WC gives LiBeZrAu (space group F-43m) an effective mass of electrons of 0.76 m_0.

HSE06 gives MgAgCl3 (space group R-3) (under biaxial strain of +1.5% in the (0001) plane) a calculated electronic band gap of 4.54 eV.

In the lab, MoSnO4 (P213) shows a = 7.263 Å (powder XRD). r2SCAN predicts that MoSnO4 (space group P213) has an a of 7.329 angstrom, a crystal density of 4.701 g cm⁻³, a mean nearest-neighbour distance of 1.832 angstrom, a d_min(O–first shell) of 1.746 angstrom and a maximum first-shell bond length around oxygen of 1.775 angstrom.

r2SCAN predicts that CuAg3Si2Se6 (space group P1) has an enthalpy of formation of -0.32 eV/atom.

r2SCAN predicts that CaPdAlSi2 (space group I-4m2) (under biaxial strain of +1.2% in the (100) plane) has a cell volume per atom of 17.8 Å^3/atom.

PBEsol+DMFT gives Fe2Pt3Co (space group C2/m) a largest long-lived d-shell local moment in the paramagnetic state of 2.739 μB and a largest instantaneous d-shell moment m_inst of 2.918 μB.

HSEsol predicts that Ni2CuSn (space group P63/mmc) has a density of states within about 0.2 eV of the Fermi energy of 0.389 states/eV per atom.

PET-OMat-S (machine-learned potential) gives CsNaMg2As2 (space group P4mm) a cell volume per atom of 29.8 Å^3/atom.